First-principles data

PBE+D3 gives O substituting for P (next to 2 Al and 2 Ga) in Ga3Al5P8 [P3m1] (1 in 16) (remark: doubtful: it includes the strain energy of another functional's geometry) a substitutional energy of -1.36 eV.
GFN1-xTB (tight binding) gives an As dopant on a S site in a sheet of PtSSe (12.5% As substitution) an electronic density of states near the Fermi level (within about 0.4 eV) of 0.232 states/eV per atom.
HSE06@PBE gives a neutral Te-on-S antisite (site 4 of 4) in ordered Cd$_{0.2}$Zn$_{0.8}$S$_{0.8}$Te$_{0.2}$ [Cm, No. 8] (simulation box of 30 atoms) a theoretical widest gap in the density of states around E$_F$ of 1.024 eV and a theoretical occupied-unoccupied gap of 1.024 eV.
SevenNet-0+D3(BJ) (machine-learned potential) gives ordered Hf$_{0.25}$Zr$_{0.25}$Ti$_{0.5}$S$_2$ [P2/m, No. 10] a G$_{Hill}$ of 25.93 GPa, an E$_{VRH}$ of 65.98 GPa and a Poisson's ratio (Voigt–Reuss–Hill average) of 0.272.
DFT (PBE) predicts that the (11-20) surface of Cd2ZnS2Se [P3m1] (4.1 Å film) has an average distance from each atom to its closest neighbor of 2.402 Å, a z$_{max}$ − z$_{min}$ of the slab's atomic positions of 2.791 Å and a smallest interatomic separation of 2.269 Å.
PBE+D3 predicts that the (110) surface of zinc-blende SnC [F-43m] (3.6 Å film, hydrogen-capped) has a theoretical direct band gap of 3.352 eV.
MACE-MPA-0 (machine-learned potential) gives a Cd dopant on an In site in ordered In$_{0.5}$GaAl$_{0.5}$O$_3$ [R3, No. 146] (1 out of 4) a substitutional energy of 1.94 eV.
DFT (PBEsol) gives SbVTe$_4$ (100) [Pmn2$_1$, No. 31] (7.2 Å thick film) an electronic density of states near the Fermi level (within about 0.2 eV) of 0.598 states/eV per atom.
SevenNet-0 (machine-learned potential) gives As substituting for Te (next to 1 Hf and 2 Ti) in HfTiSe2Te2 [Pm] (1 in 8) (remark: doubtful: it includes the strain energy of another functional's geometry) a substitutional energy of 0.54 eV.
MEAM (force field) predicts that Ni (001) (5.2 Å thick film) has a surface energy σ of 1.94 J/m². In experiments on Ni (Fm-3m), the mean surface energy is 2.28 J/m² (solid-vapor surface).
optB86b-vdW predicts that a sheet of 2H ε-GaSe (4 layers thick) has an ionization energy of 5.34 eV. In experiments on GaSe (P-6m2), the ionisation energy is 5.4 eV (ultraviolet photoemission in ultrahigh vacuum).
DFT-LDA predicts that the (11-20) surface of In2Ga3As5 [R3m] (6.2 Å film) has an ionization energy of 5.06 eV.
DFT (PBEsol) predicts that Li substituting for Ag in B11 TiAg [P4/nmm] (1 in 16) has a substitutional energy of -0.02 eV.
PET-OMAD-S (machine-learned potential) predicts that Sr6Ca3La5 [Pm] has a highest zone-center phonon frequency of the computed cell of 163.1 cm-1 and a ΔH$_{mix}$ relative to Sr$_3$Ca$_4$ (R3m) and Sr$_3$La$_4$ (R3m) of 63.93 meV/atom.
r2SCAN meta-GGA gives Hg$_3$SeTe$_2$ (100) [I-4m2, No. 119] (4.5 Å thick film) an average distance from each atom to its closest neighbor of 2.691 Å, a z$_{max}$ − z$_{min}$ of the slab's atomic positions of 3.120 Å and a smallest interatomic separation of 2.595 Å.
DFT (PBE) gives the neutral Ag vacancy (site 2 of 3) in Au$_3$Ag$_5$ [P-6m2, No. 187] (simulation box of 24 atoms) an average nearest-neighbor outward relaxation at the defect site of -0.035 Å and a maximum host-atom displacement of 0.042 Å.
PBE0 predicts that ordered In$_{0.25}$Ga$_{0.5}$Al$_{0.25}$As [P3m1, No. 156] has a theoretical widest gap in the density of states around E$_F$ of 1.497 eV and a theoretical occupied-unoccupied gap of 1.497 eV.
DFT (PBEsol) predicts that a Re dopant on a W site in C11b WSi$_2$ (1 out of 9) has an a of 3.203 Å, a cell length c of 7.801 Å, a mean dopant–neighbour distance over the 10 closest atoms of 2.611 Å and a lattice volume change on a per-atom basis of -0.332 %.
r2SCAN meta-GGA predicts that Fe4Ni3PdB8 [Cm] has a volume of 8.0 Å3/atom.
PBE+D3(BJ) gives a sheet of HfVTe$_4$ [P2/m, No. 10] (2 layers thick) a vacuum work function of 4.84 eV.
DFT (PBEsol) gives CoNiAl$_2$ (010) [Pmc2$_1$, No. 26] (9.8 Å thick film) an average distance from each atom to its closest neighbor of 2.319 Å, a z$_{max}$ − z$_{min}$ of the slab's atomic positions of 9.327 Å and a smallest interatomic separation of 2.228 Å.
r2SCAN meta-GGA predicts that ordered Zr$_{0.25}$Ti$_{0.75}$GeSi [C222, No. 21] has a mass density of 5.681 g cm⁻³, an average distance from each atom to its closest neighbor of 2.595 Å, an a of 8.554 Å, a lattice parameter b of 8.752 Å, a cell length c of 4.979 Å and a mean nearest-neighbour (NN) distance of titanium for a coordination number of 10 of 2.755 Å.
DFT (PBEsol) predicts that YRh3C [Pm-3m] has a theoretical occupied-unoccupied gap of 0.000 eV.
PBE+D3(BJ) gives ordered KAl$_{0.5}$In$_{0.5}$Te$_2$ [I-42m, No. 121] a m$_e$* of 0.31 m_e.